Computed values

Q: What does r2SCAN meta-GGA give for Cs2TlGdO4 (R-3m)?
A: The formation energy from the elements is -1.93 eV atom⁻¹.

Q: What does GGA-PBE give for the bismuth thorium oxide BiTh2O5 (C2/m, monoclinic)?
A: The formation energy from the elements is -3.04 eV atom⁻¹.

Q: What does r2SCAN meta-GGA give for the Ca-Cu-Zn-Al compound CaCuZn2Al4 (P4/mmm, tetragonal)?
A: The formation energy from the elements is -0.29 eV atom⁻¹.

Task: estimate the r2SCAN meta-GGA result for the lutetium chromium boride LuCrB4 (Cmmm, orthorhombic).
Answer: formation energy from the elements -0.73 eV atom⁻¹

In the lab, CuS2Sb (Pnma) shows a formation enthalpy of -126.9 kJ/mol (powder, 298 K, EMF with a Cu+ solid electrolyte).
Task: estimate the HSE06+D3 result for CuS2Sb (Pnma, orthorhombic).
Answer: formation energy from the elements -0.33 eV atom⁻¹

Task: estimate the HSE06 hybrid DFT result for the sodium bismuth tantalum oxide NaBi2TaO6 (R3, rhombohedral).
Answer: formation energy from the elements -1.87 eV atom⁻¹

Task: estimate the r2SCAN+rVV10 result for the rubidium copper manganese telluride RbCuMnTe2 (Cmme, orthorhombic).
Answer: formation energy from the elements -0.72 eV atom⁻¹

Measurements on NiO4W (P2/c) find a formation enthalpy of -1130 kJ/mol (298 K, Kubaschewski's thermochemical tables).
Q: What does r2SCAN meta-GGA give for wolframite-type NiO4W?
A: The formation energy from the elements is -1.99 eV atom⁻¹.

Task: estimate the r2SCAN meta-GGA result for the cesium cadmium aluminum telluride CsCd2AlTe4 (C222_1, orthorhombic).
Answer: formation energy from the elements -0.75 eV atom⁻¹

Task: estimate the r2SCAN meta-GGA result for Na2MgGeS4 (Pc).
Answer: formation energy from the elements -1.15 eV atom⁻¹

Experiment gives F2HNa (R-3m) a formation enthalpy of -920.5 kJ/mol (298.15 K, evaluated thermochemical table).
Q: What does optB86b-vdW give for F2HNa (P6_3/mmc, hexagonal)?
A: The formation energy from the elements is -2.06 eV atom⁻¹.

Q: What does r2SCAN+rVV10 give for the sodium yttrium chloride NaYCl4 (P2/c, monoclinic)?
A: The formation energy from the elements is -2.51 eV atom⁻¹.

Q: What does r2SCAN meta-GGA give for the Ni-Os-Ir compound NiOs2Ir2 (I4/mmm, tetragonal) (without spin polarization)?
A: The formation energy from the elements is 0.06 eV atom⁻¹.

Q: What does r2SCAN meta-GGA give for NpOSe (P4/nmm, tetragonal)?
A: The formation energy from the elements is -2.74 eV atom⁻¹.

Q: What does r2SCAN meta-GGA give for the gadolinium aluminum silicide Gd2Al3Si (R-3m, rhombohedral)?
A: The formation energy from the elements is -0.56 eV atom⁻¹.

Experimentally, Ca(ClO4)2(H2O)4 (P-1) has a formation enthalpy of -465.8 kcal/mol (298 K).
Q: What does r2SCAN+D3 give for Ca(ClO4)2·4H2O (Fddd, orthorhombic)?
A: The formation energy from the elements is -0.91 eV atom⁻¹.

Task: estimate the r2SCAN+rVV10 result for the Li-Sc-Mg-Bi compound Li4ScMgBi3 (R3m, rhombohedral).
Answer: formation energy from the elements -0.61 eV atom⁻¹

Q: What does r2SCAN meta-GGA give for the rubidium lithium sulfide RbLiS (P4/nmm, tetragonal)?
A: The formation energy from the elements is -1.39 eV atom⁻¹.

Task: estimate the GGA-PBE result for the Ti-Os-Cu compound Ti3Os2Cu2 (I4/mmm, tetragonal).
Answer: formation energy from the elements -0.46 eV atom⁻¹

Experiment gives CdO (Fm-3m) a formation enthalpy of -1.338 eV/atom (fcc, 298 K).
Q: What does r2SCAN meta-GGA give for rock-salt CdO?
A: The formation energy from the elements is -1.26 eV atom⁻¹.

As measured, CdO4S (Pmn21) has a formation enthalpy of -926.17 kJ/mol (298 K).
Task: estimate the r2SCAN+rVV10 result for CdO4S (R-3, rhombohedral).
Answer: formation energy from the elements -1.46 eV atom⁻¹

When Li2Se (Fm-3m) is measured, the formation enthalpy is -420.1 kJ/mol (298 K).
Task: estimate the r2SCAN meta-GGA result for antifluorite Li2Se (Fm-3m, cubic).
Answer: formation energy from the elements -1.43 eV atom⁻¹

Q: What does r2SCAN meta-GGA give for the Hf-Mn compound HfMn (Pm-3m, cubic)?
A: The formation energy from the elements is 0.00 eV atom⁻¹.

Task: estimate the r2SCAN meta-GGA result for CaCoAsH (P4/nmm).
Answer: formation energy from the elements -0.68 eV atom⁻¹

Task: estimate the r2SCAN meta-GGA result for the silver tungsten oxide Ag3W4O13 (I4/mmm, tetragonal).
Answer: formation energy from the elements -1.78 eV atom⁻¹

Task: estimate the r2SCAN+U result for the silver iron oxide Ag2FeO4 (Pnma, orthorhombic).
Answer: formation energy from the elements -0.54 eV atom⁻¹

Experimentally, FeHO2 (orthorhombic) has a formation enthalpy of -559 kJ/mol.
Task: estimate the r2SCAN+rVV10 result for FeHO2 (P6_3/mmc, hexagonal).
Answer: formation energy from the elements -1.39 eV atom⁻¹

Task: estimate the GGA-PBE result for LaAu2Ga (Cmcm).
Answer: formation energy from the elements -0.72 eV atom⁻¹

Task: estimate the GGA-PBE result for the vanadium platinum phosphide VPtP (Pnma, orthorhombic).
Answer: formation energy from the elements -0.55 eV atom⁻¹

Task: estimate the r2SCAN meta-GGA result for GeIrS (P2_1, monoclinic).
Answer: formation energy from the elements -0.55 eV atom⁻¹

Q: What does r2SCAN+rVV10 give for the calcium copper arsenide CaCuAs (P6_3/mmc, hexagonal)?
A: The formation energy from the elements is -0.95 eV atom⁻¹.

Q: What does r2SCAN+D4 give for P4S14 (P1, triclinic)?
A: The formation energy from the elements is -0.05 eV atom⁻¹.